DFT results

crystal; space group; system; method; cell volume per atom [A^3/atom]; observed
Cd3Mg2STe4; Cm, #8; uniaxial strain ε = -2.4% along [010]; DFT-PBE; 32.7; -
In2NP; R3m, #160; -; DFT-PBEsol; 20.1; -
cadmium mercury sulfide CdHgS2; P3m1, #156; uniaxial strain ε = +1% along [0001]; Stillinger-Weber (force field); 25.1; -
BaTi2O5; C2; -; SevenNet-0+D3(BJ) (machine-learned potential); 12.9; volume = 12.70 Å³/atom (293 K, diffraction)
weberite-type TaY3O7; C2221, #20; uniaxial strain ε = -1% along [010]; DFT-PBEsol; 13.0; unstrained TaY3O7 (C2221): volume = 13.17 Å³/atom (diffraction)
cobalt palladium nickel silicide CoPdNi2Si8; Cm, #8; under an applied pressure of 3 GPa; DFT-PBEsol; 13.2; -
Co-Ag compound CoAg; P-6m2, #187; NSP calculation; SCAN; 13.6; -
calcium nitride hydride; P-3m1, #164; -; PBE+D3(BJ); 15.6; Ca2NH (Fd-3m): volume = 16.28 Å³/atom (293 K, diffraction)
YbMg2SbBi; P3m1, #156; uniaxial strain ε = -0.75% along [0001]; SevenNet-l3i5 (machine-learned potential); 29.5; -
Mg2AsBr; R3m, #160; under an applied pressure of 2 GPa; PET-OMAD-S (machine-learned potential); 26.4; -
TiVGeSi3; C2; -2.4% uniaxial strain along [100]; DFT-PBE; 13.7; -
CuCoGeSi; Pmc21, #26; uniaxial strain ε = +1.2% along [010]; PET-OMat-S (machine-learned potential); 13.4; -